Formula, Symmetry, System, Method, Remark, Result, expt.
tolbachite (CuCl2), -, -, rVV10, in its own antiferromagnetic order, magnetic moment 0.00 μB per atom, -
Cu6Sn5, C2/c, -, r2SCAN+D4, -, bulk modulus 98 GPa, bulk modulus 84.4 GPa (ultrasonic pulse-echo)
orthorhombic GdMnO3, -, -, BEEF-vdW, -, spin moment of Gd 6.81 μB; spin moment of Mn 3.22 μB, -
cubic SrTiO3, Pm-3m, -, PBE, -, volume 12.2 Å³ per atom, volume 11.91 Å³/atom (diffraction)
Fe2(SeO3)3, P6_3/m, -, B3LYP, -, spin moment of Fe 3.93 μB, -
Ni2Si, Pnma, -, "PET-OMATPES (a learned potential that was trained on r2SCAN), at its own relaxed structure and not DFT's", -, volume 10.7 Å³ per atom, volume 10.92 Å³/atom (diffraction)
cubic Ba2YTaO6, -, -, BLYP, -, electronic permittivity 4.47, -
thenardite-type Cd2SiO4, -, -, RPBE, -, bulk modulus 92 GPa, "bulk modulus 119.2 GPa (single crystal, 298 K, single-crystal X-ray diffraction in a diamond-anvil cell to 9.51 GPa)"
Nb3Ir, Pm-3n, -, LDA, -, volume 16.4 Å³ per atom, volume 16.89 Å³/atom (diffraction)
Mn3Ta2O8, I4_1/a, -, RPBE, -, lattice constant a 11.602 Å; lattice constant c 9.909 Å, "a = 11.213, c = 9.772 Å (100 K, diffraction)"
In2BP3O12, P63/m, on the r2SCAN structure, LAK, -, calculated band gap 4.97 eV, -
NaCaB5O6(OH)6·5H2O, P-1, -, revPBE, -, volume 9.6 Å³ per atom, volume 8.61 Å³/atom (diffraction)
RhSi, P2_1/c, -, PBEsol, -, lattice constant a 4.573 Å; lattice constant b 4.571 Å; lattice constant c 5.533 Å; cell angle β 116.11 degrees, "a = 4.588, b = 4.568, c = 5.535 Å (on the paper's own axes)"
B1 RbF, -, -, PBE0, -, calculated least direct gap 8.41 eV, "band gap 10.3 eV (rock salt, mostly low-temperature values)"
aragonite CaCO3, Pnma, -, r2SCAN, "of the electrons alone, at long wavelengths", refractive index 1.66; birefringence 0.159, "refractive index 1.63 (aragonite, at 589 nm, average over directions), size of the birefringence 0.155 (aragonite, at 589 nm, gamma minus alpha)"
LaAgSb2, P4/nmm, -, r2SCAN+D3, -, volume 26.3 Å³ per atom, -